Computed values

hexagonal ZnTe [P6$_3$mc, hexagonal], uniaxial ε_[11-20] = +1.5%, ε$_⊥$ = 0 by DFT-PBEsol (remark: without LO-TO splitting) -> ω$_{max}$(Γ) 180 cm-1 [experimental value: unstrained ZnTe (zinc blende, F-43m): highest zone-centre phonon = 177 cm⁻¹ (single crystal, 300 K, off-resonance Raman)]
SrAl2C2 [P-3m1], +1% biaxial strain in the (0001) plane by DFT-PBEsol (remark: without LO-TO splitting) -> ω$_{max}$(Γ) 556 cm-1
PtTe$_5$ [P2/m, monoclinic] by DFT-r2SCAN (remark: without LO-TO splitting) -> ω$_{max}$(Γ) 161 cm-1
gahnite (ZnAl$_2$O$_4$), -2.25% axial strain in the [110] direction by PET-OMAD-S (machine-learned potential) (remark: without LO-TO splitting) -> ω$_{max}$(Γ) 756 cm-1 [experimental value: unstrained ZnAl2O4 (Fd-3m): highest zone-centre phonon = 758 cm⁻¹ (single crystal, Raman)]
SO$_2$ [Aea2, orthorhombic], pressure: 2 GPa by PET-OMAD-S+D3(BJ) (machine-learned potential) (remark: without LO-TO splitting) -> ω$_{max}$(Γ) 1266 cm-1 [experimental value: SO2 (Aea2) at ambient pressure: highest zone-centre phonon = 1322 cm⁻¹ (infrared absorption)]
CaV$_2$PdO$_8$ [P-3, trigonal] by PET-MAD-S 1.6 (machine-learned potential) (remark: without LO-TO splitting) -> ω$_{max}$(Γ) 991 cm-1
D019 MoCo$_3$ by PET-OMat-S (machine-learned potential) (remark: without LO-TO splitting) -> ω$_{max}$(Γ) 285 cm-1
SnSi$_{11}$ [P-4m2, tetragonal] by PET-OMat-S (machine-learned potential) (remark: without LO-TO splitting) -> ω$_{max}$(Γ) 493 cm-1
Ni2B [I4/mcm], +2.4% uniaxial strain along [001], other dimensions held by DFT-HSE06 (remark: without LO-TO splitting) -> ω$_{max}$(Γ) 438 cm-1
Ba$_2$Zn$_2$BiSbF$_2$ [P4mm, tetragonal] by DFT-r2SCAN (remark: without LO-TO splitting) -> ω$_{max}$(Γ) 236 cm-1
MgCd2WO6 [R3], +1.5% shear strain between [0001] and [11-20] by DFT-r2SCAN (remark: without LO-TO splitting) -> ω$_{max}$(Γ) 818 cm-1
Ta2O5 [Cmmm], +3% shear strain between [001] and [100] by r2SCAN+D3(BJ) (remark: without LO-TO splitting) -> ω$_{max}$(Γ) 866 cm-1
CsKAg$_2$Te$_2$ [P-3m1, trigonal] by SevenNet-0+D3(BJ) (machine-learned potential) (remark: without LO-TO splitting) -> ω$_{max}$(Γ) 135 cm-1
Hf$_2$TiAl [P4/mmm, tetragonal] by MACE-MPA-0 (machine-learned potential) (remark: without LO-TO splitting) -> ω$_{max}$(Γ) 243 cm-1
ZrMoN [P4/nmm, tetragonal], pressure: 8 GPa by DFT-r2SCAN (remark: without LO-TO splitting) -> ω$_{max}$(Γ) 581 cm-1
Cu$_2$ZnGeSe$_3$Te [Cm, monoclinic], in the unit cell of Cu$_2$CdGeSe$_3$Te by DFT-r2SCAN (remark: without LO-TO splitting) -> ω$_{max}$(Γ) 235 cm-1
Cl$_{6}$CsNa$_{2}$Rh [R$\bar{3}$] by DFT-r2SCAN (remark: without LO-TO splitting) -> ω$_{max}$(Γ) 310 cm-1
Cs$_2$CaH$_2$F$_2$ [I4/mmm, tetragonal] by DFT-HSE06 (remark: without LO-TO splitting) -> ω$_{max}$(Γ) 901 cm-1
PbMgSSe [P-4m2], on the lattice of CdMgSSe by PET-OMAD-S (machine-learned potential) (remark: without LO-TO splitting) -> ω$_{max}$(Γ) 456 cm-1
SrIn2O4 [P21] by DFT-r2SCAN (remark: without LO-TO splitting) -> ω$_{max}$(Γ) 649 cm-1
ZrNiAgAl [P-3m1, trigonal] by DFT-HSE06 (remark: without LO-TO splitting) -> ω$_{max}$(Γ) 322 cm-1
MgAg$_2$SnTe$_4$ [I-4, tetragonal], -2.4% axial strain in the [100] direction by DFT-r2SCAN (remark: without LO-TO splitting) -> ω$_{max}$(Γ) 249 cm-1
K2CdSnS3Se [Cm] by DFT-r2SCAN (remark: without LO-TO splitting) -> ω$_{max}$(Γ) 344 cm-1
CdScS2 [R-3m] by DFT-PBEsol (remark: without LO-TO splitting) -> ω$_{max}$(Γ) 310 cm-1